DFT results

| Formula | Symmetry | Case | measured | Functional | Remark | Result |
|---|---|---|---|---|---|---|
| TaNbAsP | Imm2 | biaxial ε∥ = -0.75%, (001) plane | - | r2SCAN meta-GGA | - | E_strain 2.191 meV atom⁻¹; average in-plane normal stress (+ tensile, − compressive) -2.748 GPa |
| coesite (silica) | - | biaxial ε∥ = +1.5%, (001) plane | unstrained SiO2 (phase not stated): band gap 9.0 eV (indirect) | DFT (PBEsol) | - | calculated band-gap energy 5.42 eV |
| MnBi2Te4 | - | nanosheet | - | r2SCAN meta-GGA | - | E_vac − E_CBM 4.00 eV |
| Zr2HfS6 | I4/mmm | at 6 GPa | - | revTPSS | - | mean density of states in a window of roughly ±0.2 eV centred on EF 0.163 states/eV per atom |
| Sn4SiC3 | P3m1 | - | - | DFT (PBEsol) | - | mean density of states in a window of roughly ±0.2 eV centred on EF 0.317 states/eV per atom |
| Ge8S2Se5Te | Pm | +1% uniaxial strain along [100] | - | rev-vdW-DF2 | - | a-axis length 8.845 Å; lattice parameter b 3.877 Å; c 11.05 Å; ρ 5.119 g/cm^3; average nearest-neighbour interatomic distance 2.551 Å; minimum first-shell distance around Te 2.753 Å |
| MnCdTe2 | R3m | P = 2 GPa | - | DFT (PBEsol) | not the ground state | ΔV/V0 -4.220 % |
| Sn3Ge4Si5 | P3m1 | biaxial ε∥ = -0.5%, (0001) plane | - | DFT (PBE) | - | volume 25.1 Å³ per atom |
| Zr2TiGeO8 | Cm | - | - | r2SCAN meta-GGA | doubtful | me* 8.14 m_0 |
| Ni3Fe4 | C2/m | - | - | DFT (PBEsol) | - | ρ 8.581 g/cm^3; average nearest-neighbour interatomic distance 2.385 Å; a-axis length 12.31 Å; lattice parameter b 2.410 Å; c 5.878 Å; β angle of the conventional unit cell 117.5 degrees |
| La2NClI2 | P-4m2 | - | - | DFT (PBEsol) | - | directionally averaged hole effective mass (harmonic mean) 1.649 m_0 |
| BAl3Sb4 | Pmm2 | P = 3 GPa | - | DFT (PBEsol) | - | maximum distance from Sb to its first-shell neighbors 2.881 Å; ΔV/V0 -8.355 % |
| Nb2BO | R-3m | - | - | MACE-MPA-0 (machine-learned potential) | - | bulk modulus 237 GPa |
| YReMn11 | Imm2 | - | - | DFT (PBE) | - | E_form -0.02 eV/atom |
| Mn3Fe3GaBi | P-6m2 | -1% uniaxial strain along [0001] | - | PET-OMat-S (machine-learned potential) | - | volume 13.6 Å³ per atom |
| wurtzite cadmium telluride | - | under uniaxial strain of +1.5% in the [1-100] direction | unstrained CdTe (F-43m): volume 34.01 Å³/atom (diffraction) | r2SCAN meta-GGA | - | volume 35.5 Å³ per atom |
| PbLaSn2O6 | R32 | - | - | r2SCAN meta-GGA | - | mean density of states in a window of roughly ±0.2 eV centred on EF 0.135 states/eV per atom |
| NaLiNb2O6 | R3 | biaxial ε∥ = +2.4%, (0001) plane | - | PET-MAD-S 1.6 (machine-learned potential) | - | E_strain 7.958 meV atom⁻¹; average in-plane normal stress (+ tensile, − compressive) 4.427 GPa |
| In2GaP2Bi | P3m1 | - | - | PBEsol+D3(BJ) | - | mean density of states in a window of roughly ±0.2 eV centred on EF 0.041 states/eV per atom |
| β-TiCl3 | P63/mcm | - | - | DFT (PBE) | - | net magnetization 0.04 μ_B/atom |
| Sr2NbZrO6 | P4/mmm | P = 12 GPa | - | DFT (PBE) | - | volume 13.2 Å³ per atom |
| MnCuAg2 | P4/mmm | - | - | DFT (PBE) | not the ground state | mean density of states in a window of roughly ±0.2 eV centred on EF 0.440 states/eV per atom; spin polarisation near the Fermi level -30.76 %; highest spin magnetic moment among all atomic sites 3.864 μB |
| tin diselenide | - | nanosheet | - | optB88-vdW | - | E_vac − E_CBM 5.54 eV |
| A-type Lu2O3 | P-3m1 | - | Lu2O3 (I213): volume 14.02 Å³/atom (diffraction) | DFT (PBEsol) | - | volume 12.6 Å³ per atom |